Calculated properties

Within PBE, Mn₂PI (Cm, no. 8) (uniaxial [100] strain of -1%) is found to have a lattice constant a of 6.618 Å, a lattice constant b of 3.839 Å, a unit cell dimension c of 6.739 Å, a ρ_calc of 5.477 g cm⁻³, a mean NN distance of 2.529 Å and a minimum first-shell distance around I of 2.899 Å. Ba2VGe2O8 (P4bm) was studied in PBE+U, where its lattice constant a equals 8.809 Å and its unit cell dimension c equals 5.473 Å. Within r2SCAN+rVV10, AlBN₂ (P6̄m2, no. 187) is found to have a lattice constant a of 2.860 Å, a unit cell dimension c of 6.902 Å, a ρ_calc of 2.236 g cm⁻³ and a mean NN distance of 1.651 Å. LaBiAl₂O₆ (I4̄2m, no. 121) (ε_biax = +1.5% in the (001) plane) was studied in PBE, where its lattice constant a equals 5.451 Å, its unit cell dimension c equals 7.588 Å, its ρ_calc equals 7.332 g cm⁻³, its mean NN distance equals 2.038 Å, its minimum first-shell distance around Bi equals 2.474 Å and its first-shell Bi bond distance (max.) equals 2.949 Å. Experiment gives TiOCl (Pmmn) a = 3.789 Å (orthorhombic layered, 293 K, powder x-ray diffraction, on the paper's own axes) and a density of 3.14 g/cm³ (FeOCl type, 293 K, pycnometry). Within r2SCAN+D3(BJ), TiOCl (titanium(III) oxide chloride) (Pmmn, no. 59) is found to have a lattice constant a of 3.247 Å, a lattice constant b of 3.998 Å, a unit cell dimension c of 7.426 Å, a ρ_calc of 3.422 g cm⁻³, a mean NN distance of 2.138 Å and a minimum first-shell distance around Ti of 2.001 Å. Experimentally, SrFeO3 (Pm-3m) has a = 3.85 Å. Experimentally, SrFeO3 (perovskite, Pm-3m) has a density of 5.488 g/cm³ (from unit-cell volume). cubic perovskite strontium ferrate(IV) (Pm3̄m, no. 221) (FM ordering) was studied in PBEsol, where its lattice constant a equals 3.795 Å, its ρ_calc equals 5.816 g cm⁻³ and its mean NN distance equals 2.055 Å. Experiment gives YCu5 (P6/mmm) a = 5.005, c = 4.097 Å (diffraction). CaCu5-type YCu5 (P6/mmm) was studied in PBEsol, where its lattice constant a equals 4.965 Å, its unit cell dimension c equals 4.013 Å, its ρ_calc equals 7.883 g cm⁻³ and its mean NN distance equals 2.533 Å. In the lab, unstrained As (arsenic structure, R-3m) shows a = 3.76, c = 10.555 Å (299 K, X-ray diffraction). In the lab, unstrained As (trigonal, R-3m) shows a density of 5.7 g/cm³ (native mineral). Within PBE+D3(BJ), gray arsenic (R3̄m, no. 166) (uniaxial [11̄00] strain of +1.2%) is found to have a lattice constant a of 3.821 Å, a unit cell dimension c of 10.04 Å, a ρ_calc of 5.927 g cm⁻³, a mean NN distance of 2.537 Å, a minimum first-shell distance around As of 2.537 Å and a first-shell As bond distance (max.) of 2.557 Å. A sheet of Bi2Se2Te was studied in LDA, where its lattice constant a equals 4.168 Å, its mean NN distance equals 2.910 Å, its thickness between the outermost atoms equals 7.218 Å, its minimum first-shell distance around Se equals 2.839 Å and its first-shell Se bond distance (max.) equals 2.839 Å. AlWMo (Imm2, no. 44) was studied in PBE, where its lattice constant a equals 2.700 Å, its lattice constant b equals 4.281 Å, its unit cell dimension c equals 8.166 Å, its ρ_calc equals 10.79 g cm⁻³, its mean NN distance equals 2.679 Å and its minimum first-shell distance around Mo equals 2.668 Å. Within r²SCAN, ordered K₁.₅Na₁.₅Bi (P6̄m2, no. 187) is found to have a lattice constant a of 5.839 Å, a unit cell dimension c of 10.36 Å, a ρ_calc of 3.280 g cm⁻³ and a mean NN distance of 3.402 Å. Within r²SCAN, AlW2Mo3 (Pm) (-1% biaxial strain in the (100) plane) is found to have a lattice constant a of 2.758 Å, a lattice constant b of 4.403 Å, a unit cell dimension c of 7.627 Å, a ρ_calc of 12.24 g cm⁻³, a mean NN distance of 2.677 Å and a minimum first-shell distance around Mo of 2.663 Å.